Simulation summary

Calculations on NbZrO4 in P-4m2 (-2.4% biaxial strain in the (001) plane) with PBEsol yield an average volume per atom of 10 Å^3/atom.
Calculations on MoW$_{2}$S$_{9}$ in Cmmm, #65 (under 3 GPa pressure) with GFN1-xTB (tight binding) yield an average volume per atom of 27 Å^3/atom.
Calculations on C11b niobium disilicide with optB88-vdW yield an average volume per atom of 15 Å^3/atom. Experiment gives NbSi2 (P6222) a volume of 14.60 Å³/atom (diffraction).
Calculations on SRO (SrRuO$_{3}$) in I4/mcm, #140 (+0.8% isotropic strain within the (001) plane) with PBEsol yield an average volume per atom of 12 Å^3/atom. In experiments on unstrained SrRuO3 (Pnma), the volume is 12.08 Å³/atom (diffraction).